Calculated properties

Compound  Space group  Case  experiment  Functional  Remark  Result
NiSi2  Fm-3m  +1% biaxial strain in the (111) plane  -  PBE  -  calculated band gap 0.0 eV
HfZr4N5  R-3m  +3% uniaxial strain along [0001]  -  PET-MAD-S 1.6 (machine-learned potential)  -  V/N 12 A^3/atom
CaF2-type CoSi2  -  uniaxial strain ε = +1% along [111]  -  PET-OMAD-S (machine-learned potential)  without LO-TO splitting  highest optical phonon frequency at Γ 338 cm^-1
Y2FeAlO6  Fm-3m  pressure: 20 GPa  -  LDA  -  magnetic moment 0.1 Bohr magnetons per atom
CsCl-type ScCu  -  -  a = 3.257 Å (experimental lattice constant quoted from earlier work)  PBE  -  crystallographic density Dx 5.195 g/cc; average nearest-neighbor distance ⟨dNN⟩ 2.824 Å; unit cell dimension a 3.261 Å; avg. NN distance at the Cu site (8 neighbors) 2.824 Å
ordered Zr0.5Ti0.5N  R-3m  (0001) plane strained biaxially by -0.8%  -  SevenNet-l3i5 (machine-learned potential)  -  ΔE vs. the undeformed cell 1.789 meV atom⁻¹; average in-plane stress (σxx + σyy)/2 (tensile > 0) -3.304 GPa
GaBAsSb  R3m  -  -  PET-OMAD-S (machine-learned potential)  -  formation enthalpy 0.1 eV/atom
rhombohedral perovskite CsGeI3  -  -  band gap 1.53 eV  r²SCAN  -  calculated band gap 1.2 eV
BiNbBr8  C2/m  -  -  PBE+D3(BJ)  -  unit cell dimension a 12.08 Å; unit-cell parameter b 8.040 Å; length of lattice vector c 8.850 Å; crystallographic density Dx 4.860 g/cc; average nearest-neighbor distance ⟨dNN⟩ 2.604 Å; ∠(a, c) of the conventional cell 131.6 °
LiScAlNbO6  Pm  -  -  vdW-DF-cx  doubtful  electron band mass 4.53 m0
CrVSb2  P-3m1  -  -  PBEsol  -  crystallographic density Dx 7.386 g/cc; average nearest-neighbor distance ⟨dNN⟩ 2.681 Å; unit cell dimension a 3.888 Å; length of lattice vector c 5.949 Å; avg. NN distance at the Sb site (6 neighbors) 2.693 Å
ScHf3  P63/mmc  uniaxial strain ε = +1.6% along [0001]  -  WC  -  calculated band gap 0.0 eV
CdZn5O6  Cm  uniaxial strain ε = +1.6% along [001]  -  PBEsol  -  calculated band gap 0.4 eV
WV2S6  -  two-dimensional structure  -  revPBE  -  magnetic moment 0.1 Bohr magnetons per atom
ordered Sc0.75In0.25N  Pm-3m  -  -  LDA  -  V/N 11 A^3/atom
Hf3Zr2O10  I4/mmm  -1.5% biaxial strain in the (001) plane  -  r²SCAN  -  unit cell dimension a 3.522 Å; length of lattice vector c 25.43 Å; crystallographic density Dx 9.244 g/cc; average nearest-neighbor distance ⟨dNN⟩ 2.168 Å; distance from hafnium to the closest atom in its first coordination shell 2.165 Å; distance from hafnium to the furthest atom in its first coordination sphere 2.167 Å